We ran DFT-LDA on CoNi2Sn6 in I4/mmm and found that its density of states within about 0.2 eV of the Fermi energy is 0.401 states/eV per atom.
When Cu₂AlGaO₄ in No. 164 is calculated with B3LYP, the theoretical direct gap E_g,dir is 4.551 eV.
When strontium digallide in No. 191 (-3% uniaxial strain along [1-100]) is calculated with DFT (r2SCAN) (remark: without LO-TO splitting), the highest Γ-point phonon frequency is 241 1/cm.
When NbVW2 in Cm is calculated with DFT-LDA, the density of states within about 0.4 eV of the Fermi energy is 0.780 states/eV per atom.
We ran DFT-LDA on VTi₃Si₄ in No. 6 and found that its density of states within about 0.2 eV of the Fermi energy is 0.521 states/eV per atom.
When In₅N₂As₃ in No. 5 (-1% biaxial strain in the (001) plane) is calculated with DFT (PBEsol), the longest As–neighbour distance in the first coordination sphere is 2.642 angstrom and the ε_zz (z normal to the (001) plane) is 0.989 %.
When WTa₃O₈ in No. 47 (-1.6% uniaxial strain along [100]) is calculated with DFT (PBE), the atomic volume is 12 A^3/atom.
When diamond cubic silicon is calculated with GW (G0W0 from PBE), the theoretical direct gap E_g,dir is 3.210 eV. In the lab, Si (Fd-3m) shows a smallest direct gap of 3.35 eV (diamond structure, at Gamma point).
We ran DFT (r2SCAN) on NaLaMnO₄ in No. 129 and found that its largest atomic spin magnetic moment is 2.730 μ_B.
We ran SevenNet-0 (machine-learned potential) on Sc₂PtPdBi₂ in No. 160 and found that its lowest optical-branch frequency at the BZ center (negative for an imaginary mode) is 42.91 1/cm.
We ran DFT (PBE) on a two-dimensional structure of ZrSnS₄ and found that its cell length a is 3.679 angstrom, its length of lattice vector b is 6.477 angstrom, its mean distance to the closest neighbouring atom is 2.572 angstrom and its geometric thickness (center to center of the outermost atoms) is 2.931 angstrom.
We ran PET-OMat-S (machine-learned potential) on HfVO4 in Pc (remark: without LO-TO splitting) and found that its highest Γ-point phonon frequency is 726 1/cm.
When WMo3N4 in C2/m (-0.75% biaxial strain in the (001) plane) is calculated with DFT (PBE), the density of states within about 0.2 eV of the Fermi energy is 0.451 states/eV per atom, the energy relative to the unstrained structure is 2.723 meV atom⁻¹ and the mean in-plane normal stress in the tension-positive convention is -5.836 GPa.
When a sheet of VTe2 (+3% biaxial strain in its plane) is calculated with DFT-LDA, the workfunction is 4.9 eV.
When Fe5Ni3 in Cmmm (-2.4% biaxial strain in the (100) plane) is calculated with DFT-LDA, the longest Fe–neighbour distance in the first coordination sphere is 2.493 angstrom and the ε_zz (z normal to the (100) plane) is 1.484 %.
When SnHg₃Se₂Te₂ in No. 12 is calculated with DFT (PBEsol), the ΔE_f is -0.2 eV per atom.
When a sheet of SnSe2 (+1.5% biaxial strain in its plane) is calculated with DFT (PBE) (remark: without LO-TO splitting), the highest Γ-point phonon frequency is 243 1/cm.
We ran rSCAN on MgB₂C₂ in No. 164 and found that its theoretical direct gap E_g,dir is 3.461 eV.
We ran PBE+D3(BJ) on Nb₃SeI₇ in No. 186 (at 2 GPa) and found that its atomic volume is 28 A^3/atom.
We ran PET-OMAD-S (machine-learned potential) on Zr10CrSb5 in I422 (+2% uniaxial strain along [110]) and found that its energy relative to the unstrained structure is 4.030 meV atom⁻¹ and its uniaxial normal stress (compression negative) is 3.031 GPa.
When Al₂PSb in No. 156 is calculated with HSE06@PBE, the theoretical E_gap is 0.9 eV.
When Sr₂SnTiO₆ in No. 25 is calculated with DFT (PBE), the theoretical E_gap is 2.4 eV.
We ran DFT (PBEsol) on MgZrRuIn in No. 99 (-1.5% uniaxial strain along [110]) and found that its average transverse strain is 0.613 %.
We ran DFT (PBE) on beta-copper(I) chloride and found that its lowest optical-branch frequency at the BZ center (negative for an imaginary mode) is 35.86 1/cm.
We ran hybrid DFT (HSE06) on cadmium metasilicate in No. 31 and found that its theoretical direct gap E_g,dir is 3.422 eV. As measured, CdSiO3 (P21/c) has a band gap of 5.1 eV (powder, 10 K, synchrotron UV-VUV luminescence excitation edge).
We ran DFT (PBE) on CdZnTe2 in I-42d and found that its aggregate shear-wave velocity V_S is 1.784 km/s and its elastic Debye temperature θ_D is 184.9 K.
When vanadium monoselenide in No. 63 (+3% biaxial strain in the (001) plane, other dimensions held) is calculated with DFT (PBEsol), the magnetic moment per atom is 0.0 μ_B/atom.
We ran DFT (r2SCAN) on a sheet of CdI2 and found that its ionization energy is 6.6 eV.
When RuO2 in P42/mnm is calculated with GFN1-xTB (tight binding), the lowest optical-branch frequency at the BZ center (negative for an imaginary mode) is 156.4 1/cm.
When Zn₄S₃Se in No. 160 is calculated with DFT (PBE) (remark: without LO-TO splitting), the highest Γ-point phonon frequency is 321 1/cm.
When In5P4As in I-4 is calculated with PET-OMat-S+D3(BJ) (machine-learned potential), the K_0 is 62 GPa.
We ran DFT (PBEsol) on TiTaMoCo₉ in No. 99 and found that its density of states within about 0.4 eV of the Fermi energy is 1.048 states/eV per atom.